Calculated properties

r2SCAN+rVV10 gives LiBSe2 (I-42d) (temperature: 300) a lattice thermal conductivity κL in the c direction at 300 K from the phonon BTE with the r2SCAN functional of 11.24 W/m-K.
r2SCAN+rVV10 gives CdCl2 (P-3m1) (temperature: 300) a lattice thermal conductivity κL in the c direction at 300 K from the phonon BTE with the r2SCAN functional of 0.87 W/m-K.
r2SCAN gives CdCa3O4 (I4/mmm) (temperature: 300) a lattice thermal conductivity κL in the c direction at 300 K from the phonon BTE with the r2SCAN functional of 12.48 W/m-K.
r2SCAN predicts that BeRuSi (Fdd2) (temperature: 300) has a lattice thermal conductivity κL in the c direction at 300 K from the phonon BTE with the r2SCAN functional of 20.86 W/m-K and a r2SCAN gain in phonon thermal conductivity at 300 K with all elements monoisotopic of 6.4 %.
r2SCAN predicts that CoNaGe2O6 (P-31m) (temperature: 300) has a lattice thermal conductivity κL in the c direction at 300 K from the phonon BTE with the r2SCAN functional of 1.75 W/m-K.
r2SCAN gives zinc monoselenide (temperature: 300) a lattice thermal conductivity κL in the c direction at 300 K from the phonon BTE with the r2SCAN functional of 19.69 W/m-K. Experiment gives it a thermal conductivity of 0.19 W/(cm K) (300 K, lattice part).
r2SCAN gives NiYSb (P63mc) (temperature: 300) a lattice thermal conductivity κL in the c direction at 300 K from the phonon BTE with the r2SCAN functional of 3.32 W/m-K. When NiYSb (F-43m) is measured, the thermal conductivity is 2.3 W/(m K) (300 K, lattice part).
r2SCAN predicts that magnesium aluminium oxide (Imma) (temperature: 300, grain: 20) has a lattice thermal conductivity κL in the c direction at 300 K from the phonon BTE with the r2SCAN functional of 47.91 W/m-K. In experiments on MgAl2O4 (spinel, Fd-3m), the thermal conductivity is 0.15 W/(cm K) (single crystal, 298 K).
r2SCAN gives silver plumbite (C2/c) (temperature: 300) a lattice thermal conductivity κL in the c direction at 300 K from the phonon BTE with the r2SCAN functional of 2.34 W/m-K.
r2SCAN predicts that Mg11Ba2Tl2Sb2F34 (P-1) (temperature: 300) has a lattice thermal conductivity κL in the c direction at 300 K from the phonon BTE with the r2SCAN functional of 1.34 W/m-K.
r2SCAN predicts that Pd3Pt5Se8 (P-4) (temperature: 300, grain: 50) has a lattice thermal conductivity κL in the c direction at 300 K from the phonon BTE with the r2SCAN functional of 11.14 W/m-K and a bulk-normalised phonon thermal conductivity κph/κph,bulk at grain size d = 50 nm and T = 300 K (r2SCAN) of 30 %.
r2SCAN gives PtZrGe (P63mc) (temperature: 300) a lattice thermal conductivity κL in the c direction at 300 K from the phonon BTE with the r2SCAN functional of 4.93 W/m-K.
r2SCAN predicts that nordenskiöldine (CaSnB2O6) (temperature: 300) has a lattice thermal conductivity κL in the c direction at 300 K from the phonon BTE with the r2SCAN functional of 7.43 W/m-K.
r2SCAN gives chalcopyrite ZnGeAs2 (I-42d) (temperature: 300) a lattice thermal conductivity κL in the c direction at 300 K from the phonon BTE with the r2SCAN functional of 20.21 W/m-K and a r2SCAN gain in phonon thermal conductivity at 300 K with all elements monoisotopic of 3.1 %. Experimentally, it has a thermal conductivity of 11 W/(m K) (300 K).
r2SCAN predicts that ordered Ge0.9Si0.1 (I-4) (temperature: 300) has a lattice thermal conductivity κL in the c direction at 300 K from the phonon BTE with the r2SCAN functional of 40.79 W/m-K.
r2SCAN predicts that Sn2As5 (C2/m) (temperature: 300) has a lattice thermal conductivity κL in the c direction at 300 K from the phonon BTE with the r2SCAN functional of 2.16 W/m-K.
r2SCAN gives CuTh2CaAs3Te (C2) (temperature: 300) a lattice thermal conductivity κL in the c direction at 300 K from the phonon BTE with the r2SCAN functional of 1.09 W/m-K.
r2SCAN+rVV10 predicts that ordered Ga0.2Al0.8P (R3m) (temperature: 300, grain: 20) has a lattice thermal conductivity κL in the c direction at 300 K from the phonon BTE with the r2SCAN functional of 30.54 W/m-K.
r2SCAN gives 4H-gallium mononitride (temperature: 300) a lattice thermal conductivity κL in the c direction at 300 K from the phonon BTE with the r2SCAN functional of 162.67 W/m-K. In the lab, GaN (wurtzite, P63mc) shows a thermal conductivity of 225 W/(m K) (along c, low defect density, natural isotopes).
r2SCAN gives SnBeP2 (P-4m2) (temperature: 300, grain: 20) a lattice thermal conductivity κL in the c direction at 300 K from the phonon BTE with the r2SCAN functional of 29.79 W/m-K.
r2SCAN+rVV10 gives BeMgTe2 (I-42d) (temperature: 300) a lattice thermal conductivity κL in the c direction at 300 K from the phonon BTE with the r2SCAN functional of 14.18 W/m-K.
r2SCAN gives T2-MgAl2C2 (P-3m1) (temperature: 300) a lattice thermal conductivity κL in the c direction at 300 K from the phonon BTE with the r2SCAN functional of 14.90 W/m-K and a r2SCAN gain in phonon thermal conductivity at 300 K with all elements monoisotopic of 2.6 %.
r2SCAN+rVV10 predicts that Re12Tl3Rb6Cs3Te29Se (R3) (temperature: 300) has a lattice thermal conductivity κL in the c direction at 300 K from the phonon BTE with the r2SCAN functional of 0.20 W/m-K.
r2SCAN+rVV10 predicts that ordered Hg0.5Cd0.25Zn0.25S (Pmn21) (temperature: 300) has a lattice thermal conductivity κL in the c direction at 300 K from the phonon BTE with the r2SCAN functional of 0.75 W/m-K.
r2SCAN gives AlBe2F7 (R-3) (temperature: 300, grain: 20) a lattice thermal conductivity κL in the c direction at 300 K from the phonon BTE with the r2SCAN functional of 4.13 W/m-K.
r2SCAN+rVV10 predicts that thallium indium selenide (R3m) (temperature: 300) has a lattice thermal conductivity κL in the c direction at 300 K from the phonon BTE with the r2SCAN functional of 0.91 W/m-K.
r2SCAN predicts that BiCdYBaLi5Sb3 (P3m1) (temperature: 300) has a lattice thermal conductivity κL in the c direction at 300 K from the phonon BTE with the r2SCAN functional of 0.79 W/m-K.
r2SCAN predicts that Al2OsFe2Si3 (P-1) (temperature: 300) has a lattice thermal conductivity κL in the c direction at 300 K from the phonon BTE with the r2SCAN functional of 8.41 W/m-K.
r2SCAN predicts that MgZnS2 (I-42d) (temperature: 300) has a lattice thermal conductivity κL in the c direction at 300 K from the phonon BTE with the r2SCAN functional of 15.42 W/m-K.
r2SCAN gives Sn2ZrO6 (Pnnm) (temperature: 300) a lattice thermal conductivity κL in the c direction at 300 K from the phonon BTE with the r2SCAN functional of 37.63 W/m-K.
r2SCAN gives ZnGeTeO6 (P42nm) (temperature: 300) a lattice thermal conductivity κL in the c direction at 300 K from the phonon BTE with the r2SCAN functional of 16.48 W/m-K.
r2SCAN predicts that SnZrO4 (Cmmm) (temperature: 300) has a lattice thermal conductivity κL in the c direction at 300 K from the phonon BTE with the r2SCAN functional of 39.28 W/m-K.